Computed values

rhombohedral Na7O6Sb (space group R3, rhombohedral) was studied in DD-RSH-CAM, where its theoretical smallest direct gap equals 5.907 eV.

Within GW (G0W0@r2SCAN), trigonal Cs4PbSb4Sn3 (space group P3m1, trigonal) ((10-10) in-plane biaxial strain of -2.4%) is found to have a theoretical smallest direct gap of 0.507 eV.

Within r2SCAN+rVV10, trigonal Mo2Se2Te4W (space group P3m1, trigonal) is found to have a theoretical smallest direct gap of 0.603 eV.

tetragonal BaLi2O4Si (space group I-42m, tetragonal) was studied in DFT-HSE06, where its theoretical smallest direct gap equals 6.472 eV.

Within rSCAN, rhombohedral Pb3S3Se2Sn2 (space group R3m, rhombohedral) (under 0.5 GPa pressure) (remark: doubtful: the cells may differ in a second way, such as a distortion that only some of them made, so their differences needn't come from the stated change) is found to have a theoretical smallest direct gap of 0.209 eV.

monoclinic ordered Hg0.5Zn0.5Se0.5S0.5 (space group Cc, monoclinic) (under uniaxial strain of +2.4% in the [010] direction) was studied in DFT-HSE06, where its theoretical smallest direct gap equals 1.145 eV, its energy difference ΔE with respect to the unstrained lattice equals 2.817 meV atom⁻¹ and its tension-positive uniaxial stress equals 1.553 GPa.

orthorhombic ordered MgS0.2Se0.8 (space group Immm, orthorhombic) (under 8 GPa pressure) was studied in DD-RSH-CAM, where its theoretical smallest direct gap equals 3.271 eV.

triclinic As2OSSe (space group P1, triclinic) ((010) in-plane biaxial strain of -0.8%) was studied in DFT-r2SCAN, where its theoretical smallest direct gap equals 1.131 eV.

Within TASK, r-BN (space group R3m, rhombohedral) (under uniaxial strain of +2% in the [11-20] direction) is found to have a theoretical smallest direct gap of 6.235 eV. Experimentally, BN (hexagonal (h-BN), P63/mmc) has a smallest direct gap of 6.4 eV (film, 300 K, photocurrent spectroscopy).

trigonal HgMg2O6Zn3 (space group P3m1, trigonal) was studied in DFT-HSE06, where its theoretical smallest direct gap equals 1.198 eV.

Within DFT-r2SCAN, zinc-blende BeS (space group F-43m) (+1% uniaxial strain along [001]) is found to have a theoretical smallest direct gap of 6.196 eV.

BeCN2 (space group I-4m2) was studied in r2SCAN-L, where its theoretical smallest direct gap equals 4.222 eV.

rhombohedral Br4RaSr (space group R-3m, rhombohedral) ((0001) in-plane biaxial strain of +2%) was studied in DFT-HSE06, where its theoretical smallest direct gap equals 5.487 eV.

Within DD-RSH-CAM, orthorhombic AuBr (space group Cmme, orthorhombic) is found to have a theoretical smallest direct gap of 3.430 eV.

Within DFT-HSE06, SiO2 (space group I-4) is found to have a theoretical smallest direct gap of 7.575 eV. Experimentally, SiO2 (P42/mnm) has an optical gap of 8.75 eV (single crystal, 290 K, optical absorption threshold).

rhombohedral InKO2 (space group R3m, rhombohedral) was studied in DFT-HSE06, where its theoretical smallest direct gap equals 3.783 eV.

Within DFT-r2SCAN, Cs2BaCaZnSe4 (space group Cm) (+2% biaxial strain in the (010) plane) is found to have a theoretical smallest direct gap of 2.059 eV.

Within vdW-DF3-opt2, monoclinic ordered SrHf0.5Zr0.5O3 (space group Pm, monoclinic) is found to have a theoretical smallest direct gap of 3.571 eV.

Within DD-RSH-CAM, rhombohedral BiRbSTe (space group R3m, rhombohedral) is found to have a theoretical smallest direct gap of 2.170 eV.

rhombohedral ordered Mg0.5Cd0.5S0.5Te0.5 (space group R3m, rhombohedral) was studied in evGW0@PBEsol, where its theoretical smallest direct gap equals 1.753 eV.

Within MN15-L, rhombohedral AlPSeZn (space group R3m, rhombohedral) ((0001) in-plane biaxial strain of +0.8%) is found to have a theoretical smallest direct gap of 3.015 eV.

Within RS-DDH, rhombohedral F (space group R-3m, rhombohedral) (under 1.5 GPa pressure) is found to have a theoretical smallest direct gap of 9.604 eV.

monoclinic InSe ([010], [100] shear strain component = +1.12%) was studied in r2SCAN+D4, where its theoretical smallest direct gap equals 1.610 eV. As measured, unstrained InSe (rhombohedral, R3m) has a smallest direct gap of 1.35 eV.

Within DFT-HSE06, trigonal In2N6Sc3Y (space group P-3m1, trigonal) is found to have a theoretical smallest direct gap of 2.515 eV.

Within DFT-HSE06, rhombohedral N2ScTa (space group R3m, rhombohedral) (remark: doubtful) is found to have a theoretical smallest direct gap of 0.667 eV.

rhombohedral BN4PSi (space group R3, rhombohedral) was studied in DFT-HSE06, where its theoretical smallest direct gap equals 6.134 eV.

Within DFT-HSE06, tetragonal ordered Cs0.5Rb1.5Se (space group P-4m2, tetragonal) (in the CsRb3S2 lattice) is found to have a theoretical smallest direct gap of 2.840 eV.

Within DFT-PBEsol, trigonal Mg5O6Zn (space group P-3m1, trigonal) ((0001) in-plane biaxial strain of +2.25%) is found to have a theoretical smallest direct gap of 3.266 eV.

monoclinic Al4S7Sr (space group C2/c, monoclinic) (under uniaxial strain of -2% in the [010] direction) was studied in DFT-HSE06, where its theoretical smallest direct gap equals 3.893 eV.

triclinic ordered Cu2ZnSnSe3.5S0.5 (space group P1, triclinic) (under 3 GPa pressure) was studied in DFT-HSE06, where its theoretical smallest direct gap equals 0.863 eV.

CO2 phase I was studied in DD-r2SCANH, where its theoretical smallest direct gap equals 12.23 eV.

Within TASK, Ca6ZrSe8 (space group Fm-3m) (+2.4% biaxial strain in the (111) plane, other dimensions held) is found to have a theoretical smallest direct gap of 2.739 eV.